{"formula": "CuInS2", "sg": "Pna21", "xc": "r²SCAN", "V/N [A^3/atom]": 21.2, "experiment": "CuInS2 (I-42d): volume 21.22 Å³/atom (diffraction)"}
{"formula": "CsK2Au3Sb2", "sg": "R-3m, no. 166", "xc": "r2SCAN+rVV10", "D_calc [g/cc]": 6.98, "energy relative to the most stable decomposition products [meV/atom]": -18, "cohesive energy per atom [eV/atom]": 3.00}
{"formula": "ilmenite-type NiMnO3", "xc": "a Pourbaix diagram (r2SCAN+rVV10, with tabulated energies of ions and oxides)", "highest atomic fraction in aqueous or gaseous species (excluding O and H atoms) at pH 14 over the potential range 0.6 to 1.5 V [%]": 50, "volume ratio of oxygen-containing solid products to the parent phase at its least stable potential between 0.6 and 1.5 V at pH 14": 0.6, "maximum aqueous decomposition free energy ΔG_pbx between 0.6 and 1.5 V at pH 14 [eV/atom]": 0.15}
{"formula": "BaPb3F8", "sg": "Pm", "xc": "PBE0", "formation energy [eV/atom]": -2.81}